First-principles data

At the PET-MAD-S 1.6 (machine-learned potential) level, SrCu2Si [P63/mmc] shows a lowest optical phonon at the zone centre (negative if imaginary) of 48.47 cm⁻¹. At the BEEF-vdW level, tetragonal YAgAu$_{2}$ [I4/mmm, tetragonal] shows a volume of 21.2 Å³/atom. According to r2SCAN+rVV10, monoclinic Bi$_{3}$SbSe$_{2}$Te$_{4}$ [Pm, monoclinic] has an electron effective mass of 0.10 m_e. At the DFT-HSE06 level, triclinic Mg$_{2}$Cd$_{2}$SeS$_{3}$ [P1, triclinic] shows a calculated smallest direct gap of 2.705 eV. According to DFT-r2SCAN, Cs2O [P42/mnm] has a calculated smallest direct gap of 0.719 eV. As measured, Cs2O (R-3m) has a smallest direct gap of 2.2 eV (powder, 4.2 K, optical absorption). According to DFT-PBEsol, trigonal Zn$_{3}$S$_{2}$Te [P3m1, trigonal] has an elastic constant C33 of 124.2 GPa, an elastic constant C44 of 24.83 GPa, a Poisson's ratio (Hill average) of 0.302, a longitudinal speed of sound in a polycrystal of 4.628 km/s, a transverse speed of sound in a polycrystal of 2.465 km/s and an elastic Debye temperature of 292.7 K. According to r2SCAN0, rhombohedral BaAsH [R3m, rhombohedral] (same cell size and shape as BaPH) has a calculated band gap of 2.04 eV. At the PET-OMat-S (machine-learned potential) level, HfGe2 [Fddd] (remark: without LO-TO splitting) shows a highest zone-center phonon of 225 cm-1. At the DFT-PBEsol level, HgPb2Br4 [C2/m] shows a transverse speed of sound in a polycrystal of 0.879 km/s and an elastic Debye temperature of 87.99 K. According to DFT-r2SCAN, trigonal Mg$_{2}$SeTe [P3m1, trigonal] (at 1.5 GPa) has a change in volume of -3.237 %. According to evGW@r2SCAN, cubic SbAlO$_{3}$ [Pm$\bar{3}$m, cubic] has a calculated smallest direct gap of 1.682 eV. According to DFT-PBEsol, Lu2GeMoO8 [I-4] has a static dielectric constant of 17.8.